First-principles data

Calculations on Sc₂InN₃ (P-3m1) with PET-OMat-S (machine-learned potential) yield a ΔHf of -1.2 eV per atom.
Calculations on SnSiO₄ (I-4) (-3.6% [001] uniaxial strain) with PBEsol yield an energy relative to the unstrained structure of 1.687 meV atom⁻¹ and an axial stress under uniaxial loading (tensile positive) of -0.700 GPa.
Calculations on In₄Sb₃P (P-43m) with mBJ yield a hole effective mass (harmonic mean over directions) of 0.093 m_e.
Calculations on ZB gallium arsenide with PBEsol yield an atomic volume of 23 Å³/atom. When GaAs (F-43m) is measured, the volume is 22.59 Å³/atom (diffraction).
With PET-OMAD-S (machine-learned potential), we obtain for matlockite (PbFCl) (P4/nmm) (remark: without LO-TO splitting) a highest optical phonon frequency at Γ of 281 cm⁻¹.
Calculations on 2H-LiNbS₂ (-1% [0001] uniaxial strain) with PBEsol yield an a of 3.335 angstrom, a cell length c of 12.72 angstrom, a calculated density of 4.442 g/cc, an average nearest-neighbor distance of 2.487 angstrom, a d_min(Nb–first shell) of 2.476 angstrom and a distance from Nb to its farthest first-shell neighbor of 2.476 angstrom. Measurements on unstrained LiNbS2 (P63/mmc) find a = 3.331, c = 12.9 Å.
With PBEsol, we obtain for B3 zinc oxide (+1.5% (001) biaxial strain) an atomic volume of 12 Å³/atom. Experimentally, unstrained ZnO (P63mc) has a volume of 11.80 Å³/atom (diffraction).
Calculations on antifluorite magnesium silicide (-3% [001] uniaxial strain) with r2SCAN+rVV10 yield an energy relative to the unstrained structure of 7.478 meV atom⁻¹ and an axial stress under uniaxial loading (tensile positive) of -3.811 GPa.
With WC, we obtain for Al₂SbP (P-4m2) an enthalpy of mixing ΔH_mix from the F-43m end members AlP and AlSb of 67.79 meV atom⁻¹.
With rev-vdW-DF2, we obtain for GaAlO₃ (R3m) (+1.5% (0001) biaxial strain) a lowest zone-center optical phonon frequency (negative if imaginary) of 149.4 cm⁻¹.
With PBEsol, we obtain for W (Im-3m) a C44 of 152.1 GPa, an isotropic Poisson ratio (VRH) of 0.293, an isotropic aggregate VP of 5.255 km/s, an aggregate shear-wave velocity VS of 2.844 km/s and an elastic-constant Debye temperature TD of 377.3 K. Experiment gives W (Im-3m) a C44 of 161 GPa (single crystal, 293 K), a Poisson's ratio of 0.28 (bcc), a longitudinal speed of sound of 5.22 km/s (polycrystal, 295 K), a transverse speed of sound of 2870 m/s (bcc) and a Debye temperature of 383 K (calorimetric, limit T to 0 K).
Calculations on titanium orthosilicate (F-43m) with r2SCAN yield an average nearest-neighbor distance of 1.649 angstrom and an average Ti-site bond length (4 nearest neighbors) of 1.801 angstrom.
Calculations on C15 LaNi₂ (Fd-3m) with LDA yield an atomic volume of 15 Å³/atom. In experiments on it, the volume is 16.56 Å³/atom (diffraction).
Calculations on Ge₃Si (P-4m2) with GFN1-xTB (tight binding) yield an atomic volume of 24 Å³/atom.
With LDA, we obtain for rock-salt zirconium nitride (Fm-3m) (under 5 GPa pressure) an electronic DOS in a window of about ±0.2 eV centered on the Fermi energy of 0.318 states/eV per atom and an avg. Fermi velocity vF of 10.57 10⁵ m/s.
Calculations on IrCu (P4/mmm) with PBEsol yield a lowest zone-center optical phonon frequency (negative if imaginary) of 176.1 cm⁻¹.